Calculated properties

According to r2SCAN, TbZrVO6 (terbium zirconium vanadium oxide) (P21/c, no. 14) (remark: 4f moments left out) has a net spin moment of 0.0 μB/atom.
At the r2SCAN level, CaS2 (calcium sulfide) (Pa-3, no. 205) shows a computed band-gap energy of 2.9 eV.
According to r2SCAN, CeBi3Ir4O14 (cerium bismuth iridium oxide) (R-3m, no. 166) has a B_0 of 208 GPa.
According to HSE06 fit to orders, Tb2Tc2O7 (terbium technetium oxide) (Fd-3m, no. 227) (transition: Néel) has a mean-field Néel temperature T_N from HSE06 energy mapping of 48 K and a Curie-Weiss temperature from HSE06 energy mapping of -179 K.
At the r2SCAN level, V2O5 (Imm2) shows an atomic volume of 13 Å3/atom. Experiment gives V2O5 (Pmmn) a volume of 12.65 Å³/atom (diffraction).
At the r²SCAN+rVV10 level, InNbRuS5 (indium niobium ruthenium sulfide) (I41/amd, no. 141) shows a formation enthalpy of -0.9 eV per atom.
According to r2SCAN, Ba2Ge2Bi (P4/mbm) has a net spin moment of 0.0 μB/atom.
At the the RPA on the volume (on r²SCAN's orbitals) level, Tl9BiTe6 (I4/m) shows a RPA atomic volume of 32.40 Å3/atom.
According to r²SCAN+rVV10, CoBTe3 (P21) has an atomic volume of 22 Å3/atom.
According to r2SCAN, Nb2VMn3 intermetallic (P63/mmc, no. 194) has a ρ of 7.63 g cm⁻³, a cohesive energy (E_coh) of 4.62 eV per atom and a DOS at E_F of 0.788 per eV per atom.
According to HSE06, Na2BaSiO4 (Pnma) has a computed direct gap E_g^dir of 5.56 eV.
According to r2SCAN, YTi4N5 (yttrium titanium nitride) (P63/mmc, no. 194) has an atomic volume of 10 Å3/atom.
At the r²SCAN+U level, CuFeO2 (copper iron oxide) (R3c, no. 161) shows a G-modulus of 14 GPa and a Young's modulus of elasticity of 39 GPa.
At the HSE06 level, K8Ag2MoS8 (C2) shows a computed direct gap E_g^dir of 1.64 eV and a computed band gap in the presence of spin-orbit coupling of 1.57 eV.
According to r²SCAN+rVV10, the (120) surface of CsRb2AuPb2Sn2 (Pmmn) (remark: perhaps lowered by a distortion) has a surface energy per unit area of 0.3 J/m^2.
According to HSE06, ordered AlAs0.5P0.5 (I-42d, no. 122) has a computed direct gap E_g^dir of 2.15 eV.
According to r2SCAN, Fe6SiAs2 (P-62m, no. 189) has a ρ of 7.52 g cm⁻³, an energy above the lowest-energy combination of other phases of 95 meV per atom, a cohesive energy (E_coh) of 4.32 eV per atom and a DOS at E_F of 0.48 per eV per atom.
At the r2SCAN level, NaLi2B3C3 (Pnma) shows a formation enthalpy of -0.3 eV per atom.
At the r2SCAN level, Cr4GaGeC2 (P-6m2, no. 187) shows a maximum atomic magnetic moment μ_max of 1.95 μB, a μ_0M_s of 0.04 T, a Fermi-level spin polarization magnitude of 44 % and a lowest energy among non-FM spin configurations, referenced to FM of -65 meV per magnetic atom.
At the r²SCAN+rVV10 level, Cu2SiTe3 (Imm2, no. 44) shows a net spin moment of 0.0 μB/atom.
At the r²SCAN+rVV10 level, ZnAl2SnO6 (P-1) shows a formation enthalpy of -2.5 eV per atom.
At the r2SCAN level, Li3NbO3 (lithium niobium oxide) (Pmn21, no. 31) shows an atomic volume of 9 Å3/atom.
According to r²SCAN+U, Ga2MoO6 (gallium molybdenum oxide) (P-1, no. 2) has a net spin moment of 0.0 μB/atom.
According to PBEsol+DMFT at 600 K with a fixed double counting, paramagnetic, Ti2CoPd5 (I4/mmm) (double counting: fixed, bands: pbesol, kelvin: 600) has a band gap of the paramagnetic state from DMFT of 0.0 eV, a DMFT mass enhancement 1/Z of 1.89, a Sommerfeld constant per formula unit calculated within DMFT of 35.1 mJ/(mol K²), a maximum persistent local magnetic moment along one axis in the paramagnetic state (DMFT) of 0.72 μB and a max. local √⟨m_z²⟩ (DMFT) of 1.61 μB.
At the HSE06 fit to orders, Monte Carlo level, Cr2UO6 (chromium uranium oxide) (P-31m, no. 162) (transition: Néel) shows a T_N from exchange constants fitted to HSE06 energies of spin configurations of 89 K.
At the r2SCAN level, Li5VP3 (lithium vanadium phosphide) (Imm2, no. 44) shows a net spin moment of 0.1 μB/atom.
According to r2SCAN, Ni2NbSi (nickel niobium silicide) (Pmn21, no. 31) has an atomic volume of 13 Å3/atom.
At the r2SCAN level, U2TiC2 (uranium titanium carbide) (C2, no. 5) (remark: the magnetic order is undecided) shows a maximum atomic magnetic moment μ_max of 0.10 μB, a μ_0M_s of 0.00 T, a Fermi-level spin polarization magnitude of 1 % and a lowest energy among non-FM spin configurations, referenced to FM of -0.1 meV per magnetic atom.
According to r²SCAN+U, by a search for non-collinear orders, FeScO3 (iron scandium oxide) (P63cm, no. 185) has a total magnetic moment allowing for noncollinear order of 0.00 μB per formula unit.
According to r2SCAN, CaZr5C3 (calcium zirconium carbide) (P21/m, no. 11) has an atomic volume of 19 Å3/atom.
According to r2SCAN, Sr3O2(SO4) (P-1, no. 2) has a ρ of 3.94 g cm⁻³, an energy above the lowest-energy combination of other phases of 84 meV per atom and a cohesive energy (E_coh) of 5.10 eV per atom.
According to r²SCAN+U+rVV10, HgMnGeO4 (Pnma) has an atomic volume of 12 Å3/atom.